DFT results

1. GaAlSb₂ (gallium aluminum antimonide) [P-4m2]: r2SCAN+rVV10 bulk modulus 57 GPa
2. Ca₂LaTaO₆ (calcium lanthanum tantalum oxide) [Pc]: HSE06 hybrid DFT calculated band gap 5.76 eV
3. Na3ZnSb3 [C2/m], (20-1) surface: r2SCAN meta-GGA adsorption energy of whole H2O in r2SCAN -0.62 eV
4. YCuW₂O₈ (yttrium copper tungsten oxide) [P2/c]: HSEsol calculated band gap 2.30 eV
5. TlVO₃ (thallium vanadium oxide) [Pbcm]: evGW0 calculated band gap 5.12 eV
6. Y₃BiO₆ (yttrium bismuth oxide) [R-3], interstitial Co atom (Coᵢ): the study of a defect (r2SCAN, against HSE06's band edges) defect's formation energy in mid-gap, under the growth that favours it 2.82 eV, interstitial's formation energy in mid-gap, from its element 2.58 eV
7. Mg₂In₂Se₅ (magnesium indium selenide) [P-3m1]: r2SCAN meta-GGA electronic permittivity by r2SCAN 6.30
8. BiSbTeSe2 [R3m]: the study of doping limits (r2SCAN+rVV10, against HSE06's band edges) n-type doping limit below the conduction-band bottom 0.09 eV, p-type doping limit above the valence-band top -0.25 eV
9. Ce-Ni-Rh compound Ce₂NiRh₃ [R-3m]: r2SCAN meta-GGA formation energy -0.68 eV per atom
10. Mn-Pd compound MnPd₇ [Fm-3m]: r2SCAN meta-GGA largest atomic moment 4.27 μB, magnetisation 0.63 T, size of the spin polarisation at Fermi level 56 %, lead of parallel spins over the best other order 24 meV per magnetic atom
11. ZrWSi [Pnma]: phonons alone in r2SCAN, at 300 K mean free path of electrons at 300 K in r2SCAN 7.4 nm
12. Sr10Fe10O27 [Pmm2]: HSE06 hybrid DFT calculated band gap 0.00 eV
13. SmAgO₂ (samarium silver oxide) [R-3m]: r2SCAN meta-GGA energy of the cheapest swap of two unlike atoms 2.98 eV
14. rhombohedral LaOF: HSE06 hybrid DFT formation energy -4.01 eV per atom [expt.: formation enthalpy -1211 kJ/mol (powder, 298 K, oxide melt drop solution calorimetry)]
15. GaTi₃C₂ MAX phase, interstitial N atom (Nᵢ): r2SCAN meta-GGA binding energy of one added N atom 0.34 eV, volume that one added N atom takes up 2.8 Å³, change of the cell's net moment with one N atom added 0.00 μB
16. Zr₂W₃Si₄ (zirconium tungsten silicide) [Pnma], (121) surface: r2SCAN meta-GGA surface energy 2.02 J/m²
17. LiFeAs (lithium iron arsenide) [P4/nmm]: r2SCAN meta-GGA net magnetic moment 0.00 μB per atom
18. HfNbO₄ (hafnium niobium oxide) [I4₁md], interstitial He atom (Heᵢ): r2SCAN meta-GGA binding energy of one added He atom -1.51 eV, volume that one added He atom takes up 0.8 Å³, change of the cell's net moment with one He atom added 0.00 μB
19. La-Ir-Al compound La₂Ir₃Al [R-3m]: r2SCAN meta-GGA formation energy -0.87 eV per atom
20. Sr₂Au₃Ge₅ (strontium gold germanide) [Ibam]: r2SCAN meta-GGA formation energy -0.46 eV per atom
21. Ba₂PtSb₂ (barium platinum antimonide) [C2/m]: r2SCAN+rVV10 bulk modulus 46 GPa
22. Sc-Cd compound ScCd₅ [Cmmm]: r2SCAN meta-GGA net magnetic moment 0.00 μB per atom
23. Zr-Ga compound Zr₂Ga [I4/mcm]: r2SCAN meta-GGA volume 20.3 Å³ per atom [expt.: volume 20.39 Å³/atom (diffraction)]
24. Ag2SnTe2S [Cmc21]: HSE06+D3 volume 28.6 Å³ per atom